Calculated properties

Compound, Symmetry, System, Functional, Remark, Result, measured
K2AgFeF6, Fm-3m, -, RPBE, not the ground state, net magnetization 0.50 μB/atom, -
Li2TeO3, Cc, -, PBE0@PBE, -, "theoretical direct gap Eg,dir 4.923 eV", -
CdHgTe2, R3m, -, PBE+D3(BJ), -, energy relative to the P-6m2 phase -143.2 meV per atom, -
BiSb5Te9, -, "2D sheet, -2% uniaxial strain in its plane, at right angles to a shortest lattice vector", HSE06@PBE, -, electron affinity 4.11 eV, -
Ba2CaWO6, I4/m, "-4.5% biaxial strain in the (110) plane, other dimensions held", DFT-r2SCAN, doubtful, CBM effective mass 0.82 m₀, -
SbI3, P-31m, -, DFT (LDA), -, arithmetic mean of the Voigt and Reuss shear moduli 6.75 GPa; E_Hill 17.29 GPa; elastic stiffness c11 29.23 GPa; elastic stiffness c12 9.73 GPa; elastic stiffness c13 5.87 GPa, -
VMoO5, I4mm, -, DFT-r2SCAN, -, volume per atom 16.4 Å3/atom, VMoO5 (P4/n): volume = 13.30 Å³/atom (diffraction)
NaGa4, I4/mmm, +0.5% uniaxial strain along [001], DFT-PBEsol, -, lattice parameter along the a axis 4.207 Å; c 11.28 Å; volumetric mass density 5.024 g/cc; nearest-neighbor distance averaged over all atoms 2.693 Å; min. Ga–1NN distance 2.494 Å; distance from Ga to its farthest first-shell neighbor 2.626 Å, "unstrained NaGa4 (I4/mmm): a = 4.223, c = 11.19 Å (diffraction)"
TiSn2S3Se3, P3m1, -, PET-OMat-S+D3(BJ) (machine-learned potential), -, volume per atom 22.7 Å3/atom, -
alpha-WO3, P4/ncc, +3.6% biaxial strain in the (001) plane, DFT-PBEsol, doubtful, CBM effective mass 0.24 m₀, "unstrained WO3 (P21/c): electron mass = 0.9 m_e (298 K, approximate value)"
TaMo3Se8, Imm2, +1% biaxial strain in the (010) plane, PBE+D3(BJ), -, theoretical energy band gap 0.00 eV, -
LuCr5Al7, Imm2, -, DFT-PBE, -, volume per atom 14.9 Å3/atom, -